First-principles data

According to r2SCAN meta-GGA, In8SbAs7 [F-43m] has an average volume per atom of 29.3 Å^3/atom.

According to r2SCAN meta-GGA, MgV4O10 [P-1] has an average volume per atom of 12.1 Å^3/atom.

At the r2SCAN meta-GGA level, GeSiY [Cmcm, No. 63] shows an average volume per atom of 20.9 Å^3/atom.

According to r2SCAN meta-GGA, Mg15Sn [P-6m2, No. 187] has an average volume per atom of 22.6 Å^3/atom.

At the r2SCAN+rVV10 level, CuZn3InS5 [C2221] shows an average volume per atom of 20.0 Å^3/atom.

According to r2SCAN meta-GGA, CoSi11Y20 [Amm2, No. 38] has an average volume per atom of 24.7 Å^3/atom.

When CNb2S2 (R-3m) is measured, the volume is 15.76 Å³/atom (diffraction). At the r2SCAN+rVV10 level, CNb2S2 [R-3m, No. 166] shows an average volume per atom of 16.0 Å^3/atom.

According to r2SCAN meta-GGA, Co2PdSe4 [Fd-3m] has an average volume per atom of 18.2 Å^3/atom.

At the HSEsol level, CsHgSbSe3 [Cmc21] (no spin) shows an average volume per atom of 32.0 Å^3/atom.

At the r2SCAN meta-GGA level, AlCoFe2 [Immm, No. 71] shows an average volume per atom of 11.9 Å^3/atom.

According to r2SCAN+rVV10, Sc3Te2Se [C2/m] has an average volume per atom of 23.4 Å^3/atom.

At the B3LYP level, Ga3InO6 [Cm, No. 8] shows an average volume per atom of 12.2 Å^3/atom.

Experimentally, Co3S4 (Fd-3m) has a volume of 14.84 Å³/atom (diffraction). At the r2SCAN meta-GGA level, spinel Co3S4 shows an average volume per atom of 15.1 Å^3/atom.

In experiments on O2Ru (P42/mnm), the volume is 10.45 Å³/atom (diffraction). According to r2SCAN meta-GGA, rutile-type O2Ru has an average volume per atom of 10.5 Å^3/atom.

At the r2SCAN+rVV10 level, Sr4PI5 [C2/m] shows an average volume per atom of 40.3 Å^3/atom.

In the lab, Mg17Sr2 (P63/mmc) shows a volume of 26.19 Å³/atom (diffraction). At the r2SCAN+rVV10 level, Mg17Sr2 [R-3m, No. 166] shows an average volume per atom of 25.6 Å^3/atom.

At the r2SCAN+rVV10 level, Y2PS [I41/amd] shows an average volume per atom of 21.8 Å^3/atom.

According to r2SCAN meta-GGA, AsBeGeP [Cc, No. 9] has an average volume per atom of 18.6 Å^3/atom.

As measured, AlLiO2 (P41212) has a volume of 10.52 Å³/atom (diffraction). According to r2SCAN+rVV10, layered alpha-AlLiO2 has an average volume per atom of 7.9 Å^3/atom.

According to r2SCAN meta-GGA, Mg9Ni4Sc11 [Cmmm, No. 65] has an average volume per atom of 20.7 Å^3/atom.

At the r2SCAN meta-GGA level, CHf2In MAX phase shows an average volume per atom of 17.6 Å^3/atom.

At the r2SCAN meta-GGA level, Sc32GaSb31 [Im-3m] (no spin) shows an average volume per atom of 23.7 Å^3/atom.

According to r2SCAN meta-GGA, F40In7Mg8Ru [C2, No. 5] has an average volume per atom of 13.1 Å^3/atom.

At the r2SCAN+rVV10 level, La3AgSnS7 [P63] shows an average volume per atom of 23.6 Å^3/atom.

At the r2SCAN meta-GGA level, In6MoO12 [R-3, No. 148] shows an average volume per atom of 12.3 Å^3/atom.

At the r2SCAN meta-GGA level, Er3F3OS2 [Cc, No. 9] shows an average volume per atom of 15.0 Å^3/atom.

At the r2SCAN meta-GGA level, Ca5Ni9P7 [P-6] shows an average volume per atom of 15.4 Å^3/atom.

At the HSE06 hybrid DFT level, In2P4SnZn [I-4, No. 82] shows an average volume per atom of 24.2 Å^3/atom.

According to r2SCAN+rVV10, F6NNbO2 [Cmmm, No. 65] has an average volume per atom of 13.0 Å^3/atom.

In the lab, Ba2O6WZn (Fm-3m) shows a volume of 13.37 Å³/atom (diffraction). According to r2SCAN meta-GGA, double perovskite Ba2O6WZn has an average volume per atom of 13.4 Å^3/atom.

At the r2SCAN meta-GGA level, As23Ir8Sb [Pm, No. 6] shows an average volume per atom of 19.5 Å^3/atom.

At the r2SCAN meta-GGA level, Na3W4O12 [Im-3] shows an average volume per atom of 11.9 Å^3/atom.